compound & symmetry & theory & result & measured \\
\hline
Ba$_2$Cu$_2$Cd$_2$S$_5$ & C2/m, No. 12 & r2SCAN & lattice parameter a 14.72 Å; b-axis lattice constant 4.102 Å; lattice parameter c 9.206 Å; volumetric mass density 5.131 g/cm³; ⟨d$_{NN}$⟩ 2.525 Å; conventional unit cell angle β 113.6 degrees & - \\
Ga$_5$P$_4$Sb & Cm, No. 8 & HSE06 & lattice parameter a 13.11 Å; b-axis lattice constant 3.955 Å; lattice parameter c 9.694 Å; volumetric mass density 4.510 g/cm³; ⟨d$_{NN}$⟩ 2.389 Å; conventional unit cell angle β 119.5 degrees & - \\
NaAlSe$_2$ & I4/mcm, No. 140 & PBEsol & lattice parameter a 7.540 Å; lattice parameter c 6.308 Å; volumetric mass density 3.851 g/cm³; ⟨d$_{NN}$⟩ 2.602 Å & a = 7.76, c = 6.16 Å (diffraction cell quoted from ICSD 44704) \\
hafnium germanate & I4$_1$/a, No. 88 & r2SCAN & lattice parameter a 4.854 Å; lattice parameter c 10.52 Å; volumetric mass density 8.443 g/cm³; ⟨d$_{NN}$⟩ 1.831 Å; d$_{min}$(Ge–first shell) 1.771 Å; largest Ge–ligand distance in the first coordination shell 1.771 Å & a = 4.849 Å (scheelite, X-ray diffraction) \\